Ga2ZrSe4 (R3m, no. 160) by r2SCAN+rVV10 -> net moment 0.00 μB/atom
Cs2AlBS4 (C2, no. 5) by r2SCAN+rVV10 (remark: without LO-TO splitting) -> top optical phonon 620 cm-1
CaBeAl2Si (I4mm, no. 107) by r²SCAN -> net moment 0.00 μB/atom
SbF3 (C2, no. 5) by DD-r2SCANH with spin-orbit coupling -> computed band gap 7.74 eV; vs experimental value: SbF3 (Ama2): optical gap 4.3 eV (UV-vis-NIR absorption edge)
RbICl2 (Pa-3, no. 205) by r2SCAN+rVV10 -> energy of formation -1.32 eV/atom; vs experimental value: RbICl2 (Pnma): formation enthalpy -491.3 kJ/mol (powder, reaction calorimetry with aqueous silver nitrate)
β-K2SO4-type Cs2SeO4 (Pnma, no. 62) by HSE -> computed least direct gap 6.21 eV
MoS2 (C2/m) by r2SCAN+rVV10 -> density 4.91 g/cm³, energy above competing phases 181 meV/atom, cohesive energy 4.86 eV/atom, states at Fermi level 0.35 per eV per atom; vs experimental value: MoS2 (P63/mmc): density 4.9 g/cm³ (given as specific gravity), cohesive energy 5.13 eV per atom (heats of formation)
InTe (P63/mmc) by vdW-DF3-opt2 -> density 5.60 g/cm³, energy above competing phases 19 meV/atom; vs experimental value: InTe (I4/mcm): density 6.29 g/cm³ (298 K)
BaIn4 (I4/mmm, no. 139) by r²SCAN -> energy of formation -0.51 eV/atom
Nd3LuN4 (P4/mmm, no. 123) by r²SCAN -> energy of formation -1.65 eV/atom
CuGaSbI (R3m) by GGA-PBE -> net moment 0.00 μB/atom
Rb2VOF5 (I4mm, no. 107) by an independent-particle absorption spectrum (r2SCAN, shifted to HSE06's gap) (remark: by direct transitions alone, 0.63 eV above the indirect gap) -> photon energy at which absorption reaches 1 per μm 5.57 eV
Tl2ThSnTe4 (Imma, no. 74) by r2SCAN+rVV10 -> lowest optical vibration at Γ 25 cm⁻¹, top vibration frequency 152 cm⁻¹
Cu3Au-type Pt3Pb by isotropic Eliashberg theory in r2SCAN -> superconducting temperature by isotropic Eliashberg theory in r2SCAN 0.0 K
BaAl5 (P6/mmm, no. 191) by GGA-PBEsol -> logarithmic mean energy of the phonons that couple 17.3 meV, London penetration depth without defects 43 nm, coherence length without defects 866 nm, product of λ and the phonons' mean square energy 242 meV²
RbCaBi (P4/nmm) by r²SCAN -> electronic permittivity 6.07
LaB2C2 (P4/mbm, no. 127) by PBEsol, at 300 K with vibrations -> volume at 300 K with vibrations by PBEsol 11.45 Å³ per atom; vs experimental value: volume 11.55 Å³/atom (diffraction)
Sn3S4 (R-3m, no. 166) by r2SCAN+rVV10 -> volume 26.1 Å³/atom
KNaB2O4 (R32) by HSE -> computed band gap 5.85 eV
Co2FeGa (Fm-3m) by r²SCAN -> net moment 1.29 μB/atom; vs experimental value: saturation moment per atom 1.3 μB (low temperature compared to Tc, SQUID magnetometry)
Ba2HgBr6 (R-3) by an independent-particle absorption spectrum (r2SCAN, shifted to HSE06's gap) -> photon energy at which absorption reaches 1 per μm 3.51 eV, electronic permittivity by independent particles 3.80, Abbe number 18.4, spread of the onset of absorption between polarisations 0.34 eV, computed height of the onset of absorption above the band gap 0.37 eV
CsInBr4 (Pnma, no. 62) by HSE -> computed least direct gap 4.19 eV
AgHg2AsBr2 (I-42d, no. 122) by r2SCAN+rVV10 -> density-of-states mass of the electrons 0.15 mₑ, electron mass in the lightest direction 0.15 mₑ, electron mass in the heaviest direction 0.18 mₑ, electrons' distance to the next band at their edge 2.96 eV, density-of-states mass of the holes 1.13 mₑ, hole mass in the lightest direction 1.15 mₑ
Mg5Pd (P4/mmm, no. 123) by r2SCAN, from the optical spectrum -> plasma energy of the free electrons 6.62 eV